DFT results

| compound | symmetry | case | method | remark | result | experiment |
|---|---|---|---|---|---|---|
| aluminium niobate | P2/c | - | DFT (PBEsol) | - | calculated minimum direct band gap 3.420 eV | - |
| barium platinate | Cmcm | - | optB88-vdW | - | cell volume per atom 14.1 Å^3/atom | - |
| B19 MoRh | - | +2.4% uniaxial strain along [010], other dimensions held | DFT (PBEsol) | doubtful | total energy per atom referenced to zero strain 13.48 meV atom⁻¹ | - |
| In2PAs | C2/m | - | TPSSh | - | calculated energy band gap 0.80 eV | - |
| C1 S14 | R-3m | - | HSE06+D3 | - | calculated energy band gap 3.63 eV | - |
| In1 V2 | I4/mmm | -3% biaxial strain in the (001) plane | PET-MAD-S 1.6 (machine-learned potential) | - | total energy per atom referenced to zero strain 18.13 meV atom⁻¹; average in-plane stress (tensile positive) -6.330 GPa | - |
| YRuZn | P-6m2 | - | DFT (PBEsol) | - | near-Fermi-level density of states (DOS, window half-width ≈ 0.2 eV) 0.401 states/eV per atom; avg. Fermi velocity vF 5.491 10⁵ m/s; polarization-averaged intraband plasma energy 4.464 eV; ab-plane unscreened plasma frequency 4.499 eV; c-axis Drude plasma frequency 4.394 eV; orientationally averaged ρλ figure of merit 15.24 10⁻¹⁶ Ω m² | - |
| TiC | P-6m2 | on the lattice of TiN | MACE-MPA-0 (machine-learned potential) | - | lowest Γ-point phonon frequency excluding acoustic modes (imaginary reported as negative) 494.5 cm⁻¹ | - |
| Al2 Se4 Sr1 | I422 | on the lattice of CaAl2Se4 | hybrid DFT (HSE06) | - | calculated minimum direct band gap 4.210 eV | - |
| In1 P1 Pd5 | P4/mmm | - | PET-OMat-S (machine-learned potential) | - | cell volume per atom 15.9 Å^3/atom | - |
| Ni1 Si1 Y1 | P-6m2 | - | RPA@r2SCAN | doubtful: it includes the strain energy of another functional's geometry | ΔHf -0.79 eV per atom | - |
| ordered Cs0.5Rb0.5PbCl3 | Pmn21 | - | DFT (PBEsol) | - | compression modulus 17 GPa | - |
| Al1 Ba1 Mg1 | I4/mmm | - | r2SCAN+SOC | - | cell volume per atom 32.0 Å^3/atom | - |
| ordered Zn0.2Cd0.8S0.4Se0.6 | R3m | +2% biaxial strain in the (0001) plane, other dimensions held | Stillinger-Weber (force field) | - | lowest Γ-point phonon frequency excluding acoustic modes (imaginary reported as negative) 43.27 cm⁻¹ | - |
| Au6 Cd1 Pd1 | I4/mmm | - | DFT (PBEsol) | - | ΔHf -0.12 eV per atom | - |
| Ac1 Cs1 O2 | P63/mmc | - | DFT (r2SCAN) | doubtful | directionally averaged hole effective mass (harmonic mean) 2.017 m_0 | - |
| hafnium monosulfide | I41md | - | DFT (r2SCAN) | - | cell parameter a 3.398 Å; lattice constant c 11.85 Å; mass density 10.22 g/cm³; avg. NN distance rNN 2.598 Å; smallest first-neighbour distance of hafnium 2.598 Å; maximum first-shell bond length around hafnium 2.605 Å | - |
| Cd3ZnSe4 | R3m | - | r2SCAN+rVV10 | - | cell volume per atom 26.8 Å^3/atom | - |
| Ag1 Pt1 W1 | P4/nmm | -1.2% biaxial strain in the (001) plane | HSEsol | - | near-Fermi-level density of states (DOS, window half-width ≈ 0.2 eV) 0.340 states/eV per atom; total energy per atom referenced to zero strain 5.078 meV atom⁻¹; average in-plane stress (tensile positive) -4.552 GPa | - |
| Co6 Ga3 Nb1 Ti2 | Immm | - | r2SCAN+rVV10 | - | net spin moment 0.33 μB per atom | - |
| As2 Bi1 H3 Sr3 Zn3 | R3 | - | hybrid DFT (HSE06) | - | ΔHf -0.72 eV per atom | - |
| CaMnCr4Se8 | F-43m | - | DFT-LDA | - | highest spin moment of any atom 4.622 Bohr magnetons | - |
| MgHg2BeZn2S6 | Cm | - | SevenNet-0 (machine-learned potential) | - | isotropic aggregate VS 2.148 km/s; Debye temperature ΘD from the average sound velocity 257.1 K | - |
| orthorhombic germanium monosulfide | - | +0.8% uniaxial strain along [001] | DFT-LDA | doubtful: it relaxed to a cell whose proportions differ from the given one's by over 8% | calculated minimum direct band gap 1.041 eV | unstrained GeS (Pnma): smallest direct gap = 1.6 eV (single crystal, room-temperature absorption) |
| Se4 Sn1 Sr3 | Pm-3m | - | MS0 | - | ΔHf -1.75 eV per atom | - |
| ordered K0.5Na0.5TlSi | P4mm | - | LAK | doubtful: it includes the strain energy of another functional's geometry | ΔHf 0.33 eV per atom | - |
| TaWMo2C4 | P3m1 | - | DFT (PBEsol) | - | cell volume per atom 10.5 Å^3/atom | - |
| Mg2Zn3Se3S2 | Cm | - | DFT (r2SCAN) | - | mass density 3.989 g/cm³; avg. NN distance rNN 2.410 Å; cell parameter a 13.28 Å; b-axis lattice constant 4.002 Å; lattice constant c 9.811 Å; β (conventional cell) 119.3 degrees | - |
| F2 H1 Na3 | Immm | +1.6% uniaxial strain along [001] | SevenNet-0 (machine-learned potential) | - | total energy per atom referenced to zero strain 0.587 meV atom⁻¹; longitudinal stress in uniaxial tension (+) or compression (−) 0.874 GPa | - |
| C1 Cu1 La2 | Immm | on the lattice of La2RuC | DFT (PBEsol) | - | dimensionless electron–phonon coupling λel-ph 0.434; electronic mean free path at T = 300 K 5.252 nm | - |
| Ag1 C2 K1 N2 | C2/m | - | DFT (r2SCAN) | - | highest phonon frequency at q = 0 for the cell used in the calculation 2213 cm⁻¹ | - |
| Ge1 Ni1 Pt2 | Fmmm | - | optB88-vdW | doubtful: the average over energy may be far from the value at the Fermi level itself, and can even change the other way | near-Fermi-level density of states (DOS, window half-width ≈ 0.2 eV) 0.378 states/eV per atom | - |